Calculated properties

h-BN (P63/mmc), +2% biaxial strain in the (0001) plane, other dimensions held by GFN1-xTB (tight binding) (remark: without LO-TO splitting) -> top zone-centre optical mode 1140 1/cm [experiment: unstrained BN (hexagonal, AA' stacking, P63/mmc): highest zone-centre phonon = 1367 cm⁻¹ (infrared spectroscopy)]
IrMo$_{5}$NbPt (Pmm2) by vdW-DF-cx -> formation energy -0.15 eV/atom
Br$_{2}$CsRb (P4/mmm) by HSE06 -> theoretical energy band gap 5.46 eV
TiCo6Sn3Si3 (P3m1) by AM05 -> net magnetic moment μ 0.03 μB/atom
wurtzite cadmium(II) telluride by PBEsol (remark: doubtful) -> relative permittivity ε$_{r}$ (electronic contribution, averaged over directions) 8.945, long-wavelength index of refraction (isotropic average) 2.991 [experiment: CdTe (F-43m): refractive index = 2.6 (approximate); CdTe (zincblende, F-43m): electronic permittivity = 7.18]
C$_{2}$HfMoN$_{2}$Zr$_{2}$ (Cm), (001) biaxial strain, ε = +1.5% by PBEsol -> cell volume per atom 12.3 Å3/atom
NaAs (P212121), at 1 GPa by PBEsol (remark: doubtful: the cell may not be fully relaxed) -> b-axis lattice constant 6.093 Å, unit-cell edge length c 10.32 Å
BaSrF4 (Pmn21), +2.4% shear strain between [010] and [100] by PBE -> nearest-neighbor distance averaged over all atoms 2.520 Å, smallest first-neighbour distance of strontium 2.455 Å, d$_{max}$ from Sr to its first coordination shell 2.703 Å
Co$_{2}$Ni$_{2}$RuSi$_{10}$ (R3m), (0001) biaxial strain, ε = +3.6% by r2SCAN -> density of electronic states g(E) within roughly 0.4 eV on either side of the Fermi level 0.306 states/eV per atom
Co$_{3}$Mo$_{3}$Ta$_{2}$ (Amm2) by EAM (force field) -> cell volume per atom 14.6 Å3/atom
Fe6AlPN2 (I-42m) by PET-OMat-S (machine-learned potential) -> bulk modulus B$_{0}$ 163 GPa
ScRuP (P-62m), +1% biaxial strain in the (0001) plane by PBE -> density of electronic states g(E) within roughly 0.2 eV on either side of the Fermi level 0.337 states/eV per atom, ΔE vs. the undeformed cell 2.857 meV atom⁻¹, avg. in-plane stress (+ = tension) 3.251 GPa
beta-trisilicon tetranitride by PBE (remark: without LO-TO splitting) -> top zone-centre optical mode 1027 1/cm [experiment: highest zone-centre phonon = 1047 cm⁻¹ (Raman)]
CNTa$_{2}$ (P3m1), (0001) biaxial strain, ε = -1% by MACE-MPA-0 (machine-learned potential) -> ΔE vs. the undeformed cell 1.844 meV atom⁻¹, avg. in-plane stress (+ = tension) -2.327 GPa
wurtzite gallium mononitride, (0001) biaxial strain, ε = -0.75% by Tersoff (force field) -> ΔE vs. the undeformed cell 1.708 meV atom⁻¹, avg. in-plane stress (+ = tension) -3.233 GPa
4H-germanium (P6$_{3}$/mmc), (0001) biaxial strain, ε = -1% by PBEsol -> lattice constant a 3.977 Å, unit-cell edge length c 13.22 Å, density ρ 5.330 g/cm^3, nearest-neighbor distance averaged over all atoms 2.445 Å, smallest first-neighbour distance of germanium 2.445 Å, d$_{max}$ from Ge to its first coordination shell 2.475 Å [experiment: unstrained Ge (4-layer polytype, P63/mmc): a = 3.99, c = 13.107 Å (powder X-ray diffraction refinement); unstrained Ge (Fd-3m): density = 5.4 g/cm³ (printed as specific gravity)]
GaAlSb2 (R3m), -1% biaxial strain in the (0001) plane by LDA -> lattice constant a 4.251 Å, unit-cell edge length c 21.15 Å, density ρ 5.121 g/cm^3, nearest-neighbor distance averaged over all atoms 2.613 Å, smallest first-neighbour distance of aluminum 2.615 Å, d$_{max}$ from Al to its first coordination shell 2.640 Å
SnSi4C5 (Imm2) by rSCAN -> theoretical min. direct gap 1.349 eV
CuBiTe2 (R-3m), at 6 GPa by r2SCAN -> ΔV/V$_{0}$ -8.281 %
Al$_{2}$Mg (Fd$\bar{3}$m), (001) biaxial strain, ε = +1.5% by MACE-MPA-0 (machine-learned potential) -> cell volume per atom 19.0 Å3/atom
magnesium diiodide, atomically thin sheet by HSE06@PBE -> CBM depth below vacuum 2.41 eV
tetragonal GdCo9Ge2 (I4_1/amd, no. 141) by PBE+U -> net magnetic moment μ 0.25 μB/atom
Ti6GaPb (P-6m2) by PET-OMat-S (machine-learned potential) -> cell volume per atom 17.6 Å3/atom
copper difluoride, atomically thin sheet, in-plane ε$_{xx}$ = ε$_{yy}$ = +2.4% by HSEsol -> net magnetic moment μ 0.33 μB/atom